| crystal | space group | functional | theoretical band gap [eV] | expt. |
|---|---|---|---|---|
| Ge1 O5 Sn1 Zn1 | C2/c | HSE06 | 3.8 | - |
| Mg3MoN4 | I-42m | GW (G₀W₀@r2SCAN) | 4.1 | - |
| La1 Na1 Se2 | R-3m | GW (G₀W₀@r2SCAN) | 3.4 | - |
| Ag1 Au1 Te1 | Cmcm | HSE06 | 0.4 | - |
| lithium hexafluoroaluminate | R-3 | PBEsol | 8.2 | - |
| Ce1 F2 Li1 N1 | Cmcm | HSE06 | 2.6 | - |
| SrCa2C3S | P21 | r²SCAN | 1.2 | - |
| Br1 H1 Si1 | Pnma | HSE06 | 3.1 | - |
| S4 Si1 Sr2 | P21 | HSE06 | 4.1 | S4 Si1 Sr2 (P21/m): optical gap = 4.35 eV (roughly, the onset of absorption, at an unstated temperature, by diffuse reflectance, on a powder) |
| C1 Hf2 S2 Ti1 | R3m | r²SCAN | 0.0 | - |
| BaBeAlI7 | P1 | HSE06 | 4.0 | - |
| Ag1 Cs3 O1 | P63/mmc | HSE06 | 2.1 | - |
| YCl3 | C2/m | HSE06 | 6.0 | - |
| I2 Ir1 Re1 Th2 | R3m | r²SCAN | 0.0 | - |
| Mg3 Sn1 Te1 | P3m1 | r2SCAN+rVV10 | 0.5 | - |
| RbK2Se3 | Amm2 | HSE06 | 1.8 | - |
| Ga2 Nb1 O8 Sb1 | P2 | HSE06 | 4.7 | - |
| As1 La2 N3 O4 | P-1 | r2SCAN+rVV10 | 4.1 | - |
| Ge1 H1 Sc1 | Cmcm | r²SCAN | 0.0 | - |
| Li2MgSiSe4 | I-4 | HSE06 | 3.9 | - |
| TlSe | Fm-3m | PBEsol | 0.0 | TlSe (tetragonal, I4/mcm): band gap = 0.73 eV (single crystal, indirect, optical absorption) |
| Co2 Ge2 Nb1 Si2 Y1 | Immm | r²SCAN | 0.0 | - |
| Ba1 Pt2 Sr1 | P-6m2 | r2SCAN+rVV10 | 0.0 | - |
| As2 Ga2 K2 O7 | P-3m1 | HSE06 | 5.5 | - |
| Li5 Sn6 | Immm | r2SCAN+rVV10 | 0.0 | - |
| lithium hexafluoroferrate | R3 | r2SCAN+U | 4.0 | - |
| bromellite (beryllium oxide) | - | HSE06 | 9.6 | band gap = 10.63 eV (wurtzite, 77 K, direct) |
| As1 Ra1 S3 | Cmc21 | HSE06 | 2.2 | - |
| AlRhO3 | P63/mmc | GW (G₀W₀@r2SCAN) | 3.5 | - |
| O23 Sb16 | P-421m | HSE06 | 2.9 | - |
| Ba1 Cu1 Sc1 Te3 | Cmcm | HSE06 | 0.9 | - |
| Cs1 S2 Sb1 | C2/c | DD-RSH-CAM with spin-orbit coupling | 3.4 | - |